DFT results

Calculations on LiMgIn2 in F-43m with PET-OMAD-S (machine-learned potential) yield a volume of 22.0 Å³ per atom.

With PBE, we obtain for Ba2BiTaO6 in P4/mmm (at 6 GPa) a volume of 15.6 Å³ per atom.

With PW91, we obtain for YGaP2 in No. 156 a hole mass (harmonic mean over directions) of 1.269 m_e.

With PBE+D3(BJ), we obtain for BiSb3SeTe5 in No. 160 (biaxial ε_∥ = +2%, (0001) plane) an energy relative to the unstrained cell of 5.296 meV/atom and a mean in-plane stress, positive in tension of 1.345 GPa.

Calculations on Ni2SSe in P-6m2 with r2SCAN+rVV10 yield an energy of formation of -0.34 eV per atom.

With PBEsol, we obtain for rock-salt ZrN in Fm-3m a bulk modulus of 270 GPa. Experimentally, it has a bulk modulus of 248 GPa.

Calculations on Au in Fm-3m with revPBE yield an elastic constant C44 of 23.44 GPa, a Poisson's ratio (Hill average) of 0.437, a longitudinal speed of sound in a polycrystal of 2.887 km/s, a transverse speed of sound in a polycrystal of 0.966 km/s and an elastic Debye temperature of 124.1 K. In experiments on it, the C44 is 42 GPa (fcc), the Poisson's ratio is 0.422, the longitudinal speed of sound is 3.25 km/s (polycrystal), the transverse speed of sound is 1200 m/s (293 K, hard-drawn) and the Debye temperature is 165 K (fcc, 0 K, calorimetric).

With PBEsol, we obtain for AgVS3 in No. 161 a bulk modulus of 76 GPa.

With PBE, we obtain for ordered Ga0.5Al0.5As in No. 156 (biaxial ε_∥ = +4.5%, (0001) plane) (remark: doubtful: the gap is so narrow that the bands may be crossed or inverted) a calculated smallest direct gap of 0.101 eV.

With PBE+D3, we obtain for Al2B2N3As in No. 25 an energy of formation of -0.41 eV per atom.

With PET-OMat-S (machine-learned potential), we obtain for Be3CaO4 in No. 121 a bulk modulus of 141 GPa.

With PBEsol, we obtain for Na2IrO3 in C2/m an energy of formation of -1.23 eV per atom.